First-principles data

AuS$_2$Br (No. 20) by r²SCAN+D3(BJ) => V/N 26.0 Å^3/atom
GaBP$_2$ (No. 156), under biaxial strain of +1.6% in the (11$\bar{2}$0) plane by M08-HX => calculated E$_g$ (direct) 3.556 eV
Fe5Pt4Co (P4/mmm) by r2SCAN meta-GGA => transverse sound velocity v$_t$ of the polycrystalline aggregate 2.547 km s⁻¹, Debye temperature from elastic constants 357.0 K
CsVCl$_6$ (No. 166) by LDA+SOC => V/N 26.0 Å^3/atom
MgHg2STe2 (Cm) by PET-OMAD-S (machine-learned potential) (remark: without LO-TO splitting) => highest optical phonon frequency at Γ 334 cm-1
W$_3$TaS$_2$Se$_4$Te$_2$ (No. 156) by SevenNet-0 (machine-learned potential) (remark: doubtful: it includes the strain energy of another functional's geometry) => E$_{form}$ -0.58 eV/atom
TiNb$_2$AlC$_2$ (No. 194) by HISS => minimum optical phonon frequency ω$_{min}$ at the Γ point (imaginary modes negative) 80.09 cm-1
Hf$_3$PtS$_7$Se (No. 156) by TASK => conduction-band effective mass 0.63 m_e
Li$_4$CdN$_2$ (No. 12), under biaxial strain of -1.2% in the (0001) plane by r²SCAN+D4 => calculated E$_g$ 0.85 eV
ordered CdS$_{0.5}$Se$_{0.25}$Te$_{0.25}$ (No. 156) by DFT (PBEsol) => V/N 27.9 Å^3/atom
molybdenum monoboride (No. 141) by r²SCAN+rVV10 => E$_{form}$ -0.54 eV/atom [expt.: formation enthalpy -103.9 kJ/mol, or -0.5384 eV/atom (powder, 298 K)]
NaLa2TaO6 (P21/c), +0.8% biaxial strain in the (100) plane by r2SCAN meta-GGA => V/N 14.0 Å^3/atom
Fe$_6$CN$_2$ (No. 162) by OFR2 => density of states N(E) averaged over approximately E$_F$ ± 0.2 eV 0.854 states/eV per atom, spin polarisation near the Fermi level -52.05 %, highest spin moment of any atom 1.610 μB
MgSc2TiO (P4/mmm) by r2SCAN meta-GGA => ρ 3.516 g/cm3, mean nearest-neighbour distance 2.349 Å, lattice parameter a 4.474 Å, length of lattice vector c 4.201 Å, ⟨d$_{NN}$⟩ (Ti site, 2-fold coordination) 2.100 Å
TiNbSn2As2 (P4mm), +4.5% biaxial strain in the (001) plane, other dimensions held by AM05 => density of states N(E) averaged over approximately E$_F$ ± 0.2 eV 0.432 states/eV per atom
MgCrGaO$_4$ (No. 74) by BEEF-vdW (remark: not the ground state) => net magnetization 0.43 Bohr magnetons per atom
strontium hexafluorogermanate (No. 166) by r2SCAN meta-GGA => reciprocal of the direction-averaged inverse hole effective mass 2.744 m_e, shear modulus (VRH average) 27.82 GPa, E$_{Hill}$ 73.31 GPa, second-order elastic constant C$_{11}$ 105.1 GPa, second-order elastic constant C$_{12}$ 59.69 GPa
Mn$_2$Hf$_2$CSi$_2$ (No. 139), magnetic moments reversed on every other (001) plane by AM05 => density of states N(E) averaged over approximately E$_F$ ± 0.4 eV 0.720 states/eV per atom, highest spin moment of any atom 0.682 μB
WAlO$_4$ (No. 12) by DFT-LDA (remark: doubtful) => conduction-band effective mass 3.20 m_e
Hf$_4$Ru$_3$Zn (No. 123), with the lattice vectors of Hf$_4$Fe$_3$Zn by vdW-DF-cx => density of states N(E) averaged over approximately E$_F$ ± 0.2 eV 0.251 states/eV per atom
InMnVF$_6$ (No. 149), uniaxial [11$\bar{2}$0] strain of -1.2% by PBEsol+U => highest spin moment of any atom 4.680 μB
AgCrTe2 (R-3m) by DFT-LDA => density of states N(E) averaged over approximately E$_F$ ± 0.2 eV 0.175 states/eV per atom, Fermi velocity averaged over the Fermi surface 3.102 10⁵ m/s, spin polarisation near the Fermi level 67.74 %, highest spin moment of any atom 3.024 μB
Ta$_5$AgIn$_4$ (No. 123) by DFT (PBEsol) => V/N 18.5 Å^3/atom
SnSb$_4$Se$_7$ (No. 164) by BEEF-vdW (remark: doubtful) => reciprocal of the direction-averaged inverse hole effective mass 0.846 m_e
FeNi2Sb (Fm-3m) by r2SCAN meta-GGA (remark: not the ground state) => density of states N(E) averaged over approximately E$_F$ ± 0.2 eV 0.620 states/eV per atom, Fermi velocity averaged over the Fermi surface 4.139 10⁵ m/s, spin polarisation near the Fermi level -42.65 %, shear modulus (VRH average) 39.87 GPa, E$_{Hill}$ 110.6 GPa, second-order elastic constant C$_{11}$ 184.6 GPa
In2B2Al3As7 (R3m) by r2SCAN meta-GGA => E$_{form}$ -0.16 eV/atom
TlGaO2 (Ima2) by DFT (PBEsol) => reciprocal of the direction-averaged inverse hole effective mass 1.243 m_e
Nb$_3$Al$_2$Mo$_4$ (No. 164), uniaxial [1$\bar{1}$00] strain of -3% by vdW-DF => density of states N(E) averaged over approximately E$_F$ ± 0.2 eV 0.638 states/eV per atom
TiZrVTe$_6$ (No. 8), with the lattice vectors of HfZrVTe$_6$ by r²SCAN+rVV10 => density of states N(E) averaged over approximately E$_F$ ± 0.2 eV 0.348 states/eV per atom, spin polarisation near the Fermi level 39.24 %, highest spin moment of any atom 1.918 μB
MnFeSe$_2$ (No. 115) by rev-vdW-DF2 => m$_L$ (most magnetic element) 0.024 μB
ordered Hf$_{0.2}$Ti$_{0.8}$S$_2$ (No. 164), +3% biaxial strain parallel to (0001), zero out-of-plane strain by MS-PBEl => calculated E$_g$ (direct) 0.588 eV
In$_3$Bi$_3$Te$_5$Se (No. 8) by DFT (PBEsol) => shear modulus (VRH average) 14.80 GPa, E$_{Hill}$ 38.51 GPa, Poisson's ratio (Hill) 0.301, polycrystalline longitudinal sound velocity 2.678 km s⁻¹, transverse sound velocity v$_t$ of the polycrystalline aggregate 1.430 km s⁻¹, Debye temperature from elastic constants 149.4 K